LuYGa2O6 (Imm2, No. 44) / PBEsol (remark: without LO-TO splitting) / highest zone-center phonon: 700 cm⁻¹
delta-tungsten mononitride, under uniaxial strain of -0.75% in the [11-20] direction / PBE / mean transverse strain: 0.190 %
W2Si3C5 (I-4m2, No. 119), -1% (001) biaxial strain / PBEsol / energy relative to the unstrained cell: 2.802 meV/atom / mean in-plane stress, positive in tension: -3.791 GPa
AlCoPtNi (Pmmm, No. 47) / PBEsol / volume: 12.3 Å³ per atom
NaLaRu2O6 (Amm2, No. 38), +2% (001) biaxial strain / MACE-MPA-0 (machine-learned potential) / volume: 12.3 Å³ per atom
FePd (iron palladium) (R-3m, No. 166), P = 1.5 GPa / MEAM (force field) / enthalpy relative to the CsCl type structure: -176.0 meV/atom
SiC (silicon carbide) (P3m1, No. 156), +2.4% (10-10) biaxial strain / GFN1-xTB (tight binding) / volume: 11.7 Å³ per atom; vs observed: unstrained SiC (R3m): volume = 10.36 Å³/atom (diffraction)
Tl3MnF6 (R-3, No. 148) / PBE+U / lattice constant a: 10.73 Å / lattice constant c: 12.34 Å
TiVFe2 (P4/mmm, No. 123), -1% (001) biaxial strain / PBEsol / lattice constant a: 2.836 Å / lattice constant c: 5.852 Å / density: 7.425 g/cm³ / mean distance to the nearest neighbour: 2.464 Å / shortest distance from Fe to its first shell of neighbours: 2.446 Å / longest distance from Fe to its first shell of neighbours: 3.053 Å
In2PAs (P-4m2) / MACE-MPA-0 (machine-learned potential) (remark: without LO-TO splitting) / highest zone-center phonon: 288 cm⁻¹
FeCo2 (P-6m2, No. 187) / WC / calculated band gap: 0.00 eV
WTiP2Cl2 (P-6m2, No. 187) / rev-vdW-DF2 / density of states within about 0.2 eV of the Fermi level: 0.778 states/eV per atom
Zr5HfCN5 (P3m1, No. 156), under uniaxial strain of +3% in the [1-100] direction / PET-OMat-S (machine-learned potential) / volume: 12.4 Å³ per atom
NiAu2O4 (I41/a) / revPBE (remark: doubtful) / density of states within about 0.4 eV of the Fermi level: 0.399 states/eV per atom
ordered Sn0.5Ge0.5Se0.5Te0.5, 2D form, -0.8% in-plane uniaxial strain perpendicular to the shortest lattice vector / LDA / transverse strain in the plane: 0.427 %
Al6MoO12 (R-3, No. 148), under +1.12% shear between [11-20] and [1-100] / r2SCAN / mean distance to the nearest neighbour: 1.863 Å / shortest distance from O to its first shell of neighbours: 1.833 Å / longest distance from O to its first shell of neighbours: 2.026 Å
Ge (germanium) (P63/mmc, No. 194) / r2SCAN / volume: 18.8 Å³ per atom; vs observed: Ge (Fd-3m): volume = 22.63 Å³/atom (298 K, diffraction)
HfSnS2Se2 (P3m1, No. 156), +2% (0001) biaxial strain / optB88-vdW / energy relative to the unstrained cell: 7.943 meV/atom / mean in-plane stress, positive in tension: 2.508 GPa
B4P2AsSb (Pmm2, No. 25) / MACE-MPA-0 (machine-learned potential) / formation energy: -0.03 eV per atom
ordered AlP0.5As0.5 (R3m, No. 160), +4.5% (0001) biaxial strain, out-of-plane dimension fixed / PBEsol (remark: without LO-TO splitting) / highest zone-center phonon: 388 cm⁻¹
NbO2 (niobium dioxide) (I4/mmm, No. 139) / r2SCAN / calculated band gap: 0.00 eV; vs observed: NbO2 (I41/a): band gap = 0.88 eV
Ga2AlAs3 (P3m1, No. 156), +2.4% (0001) biaxial strain / PBEsol+D3(BJ) / hole mass (harmonic mean over directions): 0.286 m_e
Ti2VCN2 (Imm2, No. 44) / PET-OMAD-S (machine-learned potential) / volume: 9.2 Å³ per atom
Cu2CdSn (P-6m2) / PBE / volume: 19.1 Å³ per atom
SnGe2S3 (P3m1) / LDA / elastic constant C33: 60.65 GPa / elastic constant C44: 46.56 GPa / Poisson's ratio (Hill average): 0.256 / longitudinal speed of sound in a polycrystal: 4.432 km/s / transverse speed of sound in a polycrystal: 2.540 km/s / elastic Debye temperature: 307.9 K
HfTi3AlN3 (P-3m1) / CHGNet 0.3.0 (machine-learned potential) / volume: 12.1 Å³ per atom
Ga2AlP3 (Cmc21), Cmc21 order with 56% unlike pairs / PBE / formation energy: -0.48 eV per atom
SnS2 (tin(IV) sulfide), 2D form, uniaxial strain of +1.6% parallel to the shortest primitive vector, no Poisson relaxation / GLLB-SC / calculated smallest direct gap: 3.007 eV
Ga3PAs2 (P3m1, No. 156), +0.75% (0001) biaxial strain / SevenNet-0 (machine-learned potential) (remark: without LO-TO splitting) / highest zone-center phonon: 339 cm⁻¹
GaAlP2 (P-4m2) / PET-OMAD-S (machine-learned potential) / volume: 20.3 Å³ per atom
Bi2SSeTe (R3m, No. 160) / PET-MAD-S 1.6+D3(BJ) (machine-learned potential) / shear modulus (Hill average): 21.33 GPa / Young's modulus (Hill average): 53.55 GPa / elastic constant C11: 80.66 GPa / elastic constant C12: 23.97 GPa / elastic constant C13: 22.78 GPa / elastic constant C33: 42.91 GPa
PdAu6AgIn2 (P3m1, No. 156) / PBE / formation energy: -0.08 eV per atom